Ba2GeO3(TeO3) (P212121, No. 19) | HSE06 | calculated least direct gap 3.96 eV | calculated band gap with spin-orbit coupling 3.96 eV | density 5.21 g/cm³ | energy above competing phases 16 meV/atom
YNb3O6 (P6322, No. 182) | HSE06 | calculated band gap 2.22 eV
PbS2 (P2) | optB86b-vdW | magnetic moment 0.00 μB/atom
Fe2Ga2AlN5 (I-4m2, No. 119), temperature: 300 | r²SCAN | share of the heat-carrying phonons' scattering that is by four-phonon collisions at 300 K by the Boltzmann equation in r2SCAN 5.6 % | free path beyond which half of the heat is carried at 300 K by the Boltzmann equation in r2SCAN 252.4 nm
LiVO3 (lithium metavanadate) (Pbcn, No. 60) | DD-RSH-CAM | calculated band gap 6.65 eV [experiment: LiVO3 (C2/c): band gap 3.1 eV (powder, 295 K, diffuse reflectance)]
Cu2ZnGeTe4 (Pc), temperature: 300 | Boltzmann equation in PET-MAD, on a structure that the potential relaxed and DFT didn't | mean lattice thermal conductivity at 300 K by the Boltzmann equation in a learned potential 7.75 W/(m K) | lattice thermal conductivity in its best direction at 300 K by the Boltzmann equation in a learned potential 8.33 W/(m K) | lattice thermal conductivity in its worst direction at 300 K by the Boltzmann equation in a learned potential 7.44 W/(m K) | ratio of the best direction's lattice thermal conductivity to the worst's at 300 K by the Boltzmann equation in a learned potential 1.12 | mean lattice thermal conductivity with one isotope of each element at 300 K by the Boltzmann equation in a learned potential 7.91 W/(m K) | mean width of the phonons, as a share of their frequency, at 300 K by the Boltzmann equation in a learned potential 1.22 % [experiment: Cu2ZnGeTe4 (I-4): thermal conductivity 3.8 W/(m K) (295 K, less the electrons' part, lattice part)]
BaPd5Sb4(310) surface (P4/n, No. 85) | r²SCAN | work function 4.10 eV
Ni2Ga3Ge (Pnma, No. 62) | r²SCAN, for the best-conducting or the mean polarisation (remark: above a zero of ε1 at 2.08 eV that is too damped to count) | energy of the lowest plasmon for the best-conducting or the mean polarisation 16.19 eV